We ran DFT (r2SCAN) on V2AlO4 in Imma and found that its lattice constant a is 5.769 Å, its lattice constant b is 5.773 Å and its lattice constant c is 8.641 Å.
We ran DFT (PBEsol) on a B-on-C substitution (B(C)) (site 2 of 3) in Zr4VC5 in R-3m (x_B = 20%) and found that its lattice constant a is 3.240 Å, its lattice constant c is 40.21 Å, its mean distance from the doped site to its 6 nearest neighbours is 2.417 Å and its change in volume per atom is 2.268 %.
When FeB-type TiSi in Pnma is calculated with DFT (PBEsol), the volume is 14.5 Å³ per atom.
We ran HSE06@PBE on a two-dimensional (2D) nanosheet of SnGeSe2 in P21/m (thickness 1 layer) and found that its ionization energy is 5.00 eV.
Experimentally, undoped Li3Bi (Fm-3m) has a band gap of 0.7 eV (thermal gap). When a neutral Bi monovacancy (VBi) in lithium bismuthide in P63/mmc (periodic cell with 24 atoms) is calculated with PBEsol+D3(BJ) (remark: doubtful: the moment doesn't fit the electron count, so bands are partly filled on this k-mesh), the computed widest gap near the Fermi level is 0.388 eV and the computed gap between filled and empty levels is 0.000 eV.
When a two-dimensional (2D) nanosheet of Cr4O4Br3Cl is calculated with HSEsol, the computed band gap is 2.99 eV.
As measured, CsCu2I3 (Cmcm) has a = 10.505, b = 13.147, c = 6.072 Å (diffraction, on the paper's own axes). When CsCu2I3 in Cmcm is calculated with DFT (PBE), the lattice constant a is 10.20 Å, the lattice constant b is 13.73 Å and the lattice constant c is 6.424 Å.
We ran HSE06@PBE on RbO in Immm and found that its computed band gap is 3.51 eV.